First-principles data

PBE run on C6Ta4VW (No. 156), -2.4% biaxial strain in the (0001) plane finished: N(E) within ~0.4 eV of EF = 0.375 states/eV per atom, strain energy per atom = 24.36 meV atom⁻¹, ⟨σ∥⟩ (tension positive) = -15.06 GPa
revPBE run on NbO8Zr3 (No. 166) (remark: doubtful) finished: N(E) within ~0.4 eV of EF = 0.327 states/eV per atom
PBE run on ordered W0.125Mo0.875N (No. 156), -3% biaxial strain in the (0001) plane finished: N(E) within ~0.4 eV of EF = 0.452 states/eV per atom, strain energy per atom = 38.03 meV atom⁻¹, ⟨σ∥⟩ (tension positive) = -19.79 GPa
LDA run on CN2Zr3 (No. 12), C2/m order with 50% unlike pairs finished: N(E) within ~0.4 eV of EF = 0.281 states/eV per atom
PBEsol run on C3MoN3Ta5 (No. 156), -2% uniaxial strain along [11-20] finished: N(E) within ~0.4 eV of EF = 0.334 states/eV per atom, strain energy per atom = 7.990 meV atom⁻¹, stress along the uniaxial loading direction (positive for tension) = -11.66 GPa
AM05 run on Ba2Cu3LuO6 (No. 123), -2.4% biaxial strain in the (001) plane (remark: doubtful: the average over energy may be far from the value at the Fermi level itself, and can even change the other way) finished: N(E) within ~0.4 eV of EF = 0.358 states/eV per atom
revPBE run on CSi3Y5 (No. 193) (remark: doubtful: the average over energy may be far from the value at the Fermi level itself, and can even change the other way) finished: N(E) within ~0.4 eV of EF = 0.566 states/eV per atom
PBEsol run on MoS8TaW2 (No. 25) finished: N(E) within ~0.4 eV of EF = 0.216 states/eV per atom
r2SCAN run on CsGa7 (No. 166), +2% uniaxial strain along [0001], other dimensions held finished: N(E) within ~0.4 eV of EF = 0.192 states/eV per atom, strain energy per atom = 1.980 meV atom⁻¹, stress along the uniaxial loading direction (positive for tension) = 1.673 GPa
LDA run on cubic GaMo4Se8 (remark: doubtful) finished: N(E) within ~0.4 eV of EF = 0.389 states/eV per atom
LDA run on TiNbC2 (R-3m) finished: N(E) within ~0.4 eV of EF = 0.325 states/eV per atom
PBEsol run on Cr3Mo4N8Ti (No. 156), at 4 GPa finished: N(E) within ~0.4 eV of EF = 0.528 states/eV per atom
SCAN run on Pt6Si6Zr (No. 191), at 10 GPa (remark: doubtful) finished: N(E) within ~0.4 eV of EF = 0.415 states/eV per atom
r2SCAN run on Co4NiSi10 (No. 12), -3.6% uniaxial strain along [010], other dimensions held finished: N(E) within ~0.4 eV of EF = 0.253 states/eV per atom, strain energy per atom = 17.19 meV atom⁻¹, stress along the uniaxial loading direction (positive for tension) = -12.37 GPa
LDA run on PtNi2GeSi2 (Pmm2), at 16 GPa finished: N(E) within ~0.4 eV of EF = 0.251 states/eV per atom
PBEsol run on manganese ditelluride (No. 205), on the lattice of RuTe2 finished: N(E) within ~0.4 eV of EF = 0.920 states/eV per atom, spin polarisation in the vicinity of the Fermi level = -35.80 %, maximum site-projected spin moment = 2.835 μ_B [observed: unstrained MnTe2 (Pa-3): ordered moment = 4.28 μB (for Mn, at 4 K)]